DFT results

| compound | symmetry | system | theory | remark | result | observed |
|---|---|---|---|---|---|---|
| θ-Al₂O₃ | C2/m, no. 12 | +1% isotropic strain within the (001) plane | DFT (PBE) | - | volume 9.8 Å³/atom | unstrained Al2O3 (C2/m): volume = 9.37 Å³/atom (diffraction) |
| rhombohedral V₂CO | R3̄m, no. 166 | +1% isotropic strain within the (0001) plane | DFT (PBEsol) | - | lattice constant a 2.962 Å; lattice constant c 14.49 Å; density 5.875 g/cm³; mean distance to the nearest neighbour 2.047 Å; shortest distance from C to its first shell of neighbours 1.994 Å; longest distance from C to its first shell of neighbours 1.994 Å | - |
| rhombohedral Sn₃S₂Se₄ | R3, no. 146 | - | PET-MAD-S 1.6+D3(BJ) (machine-learned potential) | - | lowest optical phonon at the zone centre (negative if imaginary) 64.28 cm⁻¹ | - |
| orthorhombic Fe₂Y₂Sr₄O₉ | Fmmm, no. 69 | - | PBE+U | - | largest spin moment on one atom 3.680 μB | - |
| KLiH2O2 | Pm | -3% biaxial strain in the (100) plane, other dimensions held | r²SCAN+rVV10 | - | calculated band gap 3.48 eV | - |
| orthorhombic VBiO₄ | Cmmm, no. 65 | - | PET-MAD-S 1.6 (machine-learned potential) | without LO-TO splitting | top optical phonon 656 cm-1 | VBiO4 (monoclinic fergusonite-type (scheelite-derived), C2/c): highest zone-centre phonon = 830 cm⁻¹ (single crystal, 300 K, Raman spectroscopy) |
| rhombohedral MoSTe | R3m, no. 160 | - | GLLB-SC | - | calculated band gap 0.62 eV | - |
| Sn₃CaO₄ | - | 2D form, biaxial in-plane strain ε = +1% | PET-MAD-S 1.6+D3(BJ) (machine-learned potential) | - | energy relative to the unstrained cell 1.447 meV/atom; mean in-plane stress, positive in tension 0.615 N/m | - |
| B2 MnNi | Pm3̄m, no. 221 | - | DFT (PBEsol) | - | net moment 2.15 μB/atom | - |
| rhombohedral V₂In₃As₃ | R32, no. 155 | - | DFT-LDA | - | density of states within about 0.2 eV of the Fermi level 0.527 states/eV per atom; spin polarisation near the Fermi level 28.86 %; largest spin moment on one atom 2.316 μB | - |
| monoclinic ScYSi₂O₇ | C2, no. 5 | +1% isotropic strain within the (010) plane | PET-OMAD-S+D3(BJ) (machine-learned potential) | - | energy relative to the unstrained cell 1.965 meV/atom; mean in-plane stress, positive in tension 2.619 GPa | - |
| orthorhombic Co₃Fe | Cmmm, no. 65 | +1.5% axial strain in the [001] direction | BLYP | - | density of states within about 0.2 eV of the Fermi level 1.088 states/eV per atom; mean Fermi velocity 2.898 10⁵ m/s; spin polarisation near the Fermi level -72.26 %; largest spin moment on one atom 2.569 μB; energy relative to the unstrained cell 1.348 meV/atom; uniaxial stress, positive in tension 2.322 GPa | - |
| κ-AlFe₃C | - | - | PET-OMat-S (machine-learned potential) | without LO-TO splitting | top optical phonon 681 cm-1 | - |
| Mn7HgO12 | R-3 | - | PBE+U | - | volume 10.6 Å³/atom | - |
| tetragonal Cu₄RuCo | P4/mmm, no. 123 | - | DFT (PBEsol) | - | net moment 0.49 μB/atom | - |
| Pt3Pd2Ni3Si4 | Pm | - | MACE-MPA-0 (machine-learned potential) | - | lowest optical phonon at the zone centre (negative if imaginary) 50.73 cm⁻¹ | - |
| Ge3Si5 | Cm | -0.75% uniaxial strain along [100] | GFN1-xTB (tight binding) | doubtful: the gap is so narrow that the bands may be inverted | mean electron mass 0.29 m_e | - |
| anatase-type SnO2 | I41/amd | - | DFT (PBE) | doubtful | hole mass (harmonic mean over directions) 3.946 m_e | - |
| cubic NbFeCaSrO₆ | F4̄3m, no. 216 | 10 GPa | DFT (PBE) | doubtful | net moment 0.10 μB/atom | - |
| pyrite-type RuO₂ | - | - | DFT (PBE) | - | energy of formation -1.01 eV/atom | RuO2 (P42/mnm): formation enthalpy = -72.8 kcal/mol (298 K) |
| graphite (C) | P6₃/mmc, no. 194 | +2% isotropic strain within the (0001) plane | rVV10 | without LO-TO splitting | top optical phonon 1411 cm-1 | unstrained C (graphite, P63/mmc): highest zone-centre phonon = 1588 cm⁻¹ (E2u intralayer mode, IR active, infrared reflectance) |
| monoclinic AlGa₃As₃Sb | Cm, no. 8 | -0.8% axial strain in the [001] direction | HSE06@PBE | - | calculated smallest direct gap 1.108 eV | - |
| trigonal ordered GaSe₀.₇₅S₀.₂₅ | P3m1, no. 156 | -3% isotropic strain within the (0001) plane | r²SCAN+rVV10 | - | mean electron mass 0.51 m_e | - |
| hexagonal Co₆MgGe₆ | P6/mmm, no. 191 | - | r2SCAN meta-GGA | - | volume 12.8 Å³/atom | volume = 13.27 Å³/atom (diffraction) |